Computed values

Within GGA-PBEsol, α-potassium bifluoride (remark: without LO-TO splitting) is found to have a maximum zone-center phonon frequency (no LO-TO splitting) of 1786 cm^-1. Experiment gives KHF2 (I4/mcm) a highest zone-centre phonon of 1450 cm⁻¹ (infrared absorption between 90 and 293 K).
Within PET-MAD-S 1.6 (machine-learned potential), monoclinic GaAl₂AsSb₂ (Cm) (remark: without LO-TO splitting) is found to have a maximum zone-center phonon frequency (no LO-TO splitting) of 338 cm^-1.
rhombohedral silver bismuth sulfide (AgBiS₂) (R-3m) was studied in GGA-PBEsol (remark: without LO-TO splitting), where its maximum zone-center phonon frequency (no LO-TO splitting) equals 251 cm^-1.
Within PET-OMAD-S (machine-learned potential), β-cobalt aluminide (at 6 gigapascals) (remark: without LO-TO splitting) is found to have a maximum zone-center phonon frequency (no LO-TO splitting) of 356 cm^-1.
tetragonal HfNbC₂ (I4₁/amd) was studied in r²SCAN (remark: without LO-TO splitting), where its maximum zone-center phonon frequency (no LO-TO splitting) equals 616 cm^-1.
Within GGA-PBEsol, Mo2CAl (P-6m2) (remark: without LO-TO splitting) is found to have a maximum zone-center phonon frequency (no LO-TO splitting) of 664 cm^-1.
Within GGA-PBEsol, hexagonal TiNbN₂ (P-6m2) (remark: without LO-TO splitting) is found to have a maximum zone-center phonon frequency (no LO-TO splitting) of 635 cm^-1.
Within PET-OMAD-S (machine-learned potential), ilmenite-type cadmium metastannate (remark: without LO-TO splitting) is found to have a maximum zone-center phonon frequency (no LO-TO splitting) of 588 cm^-1.